DFT results

Mg3ZnO4 (space group Pmmm) by r2SCAN -> formation enthalpy -2.6 eV/atom
NiTiSi (space group F$\bar{4}$3m) by PBEsol (remark: doubtful: it includes the strain energy of another functional's geometry) -> formation enthalpy -0.8 eV/atom
NiCo$_2$Si$_6$ (space group P$\bar{3}$m1) by SevenNet-0 (machine-learned potential) -> formation enthalpy -0.5 eV/atom
ScAlN2 (space group C2/m) by r²SCAN+D3(BJ) -> formation enthalpy -1.8 eV/atom
ordered SrHf$_{0.5}$Ti$_{0.5}$O$_3$ (space group I4/m) by LDA -> formation enthalpy -3.7 eV/atom
ordered Al$_{0.75}$In$_{0.25}$As$_{0.5}$Sb$_{0.5}$ (space group Fmm2) by LDA -> formation enthalpy -0.2 eV/atom
hafnium(IV) silicate (space group I4$_1$md) by MACE-MPA-0 (machine-learned potential) -> formation enthalpy -3.1 eV/atom [observed: HfSiO4 (I41/amd): formation enthalpy -2050 kJ/mol, or -3.542 eV/atom (powder, 298 K, drop solution calorimetry)]
KAgAlF5 (space group Pmmm) by PET-MAD-S 1.6+D3(BJ) (machine-learned potential) -> formation enthalpy -3.0 eV/atom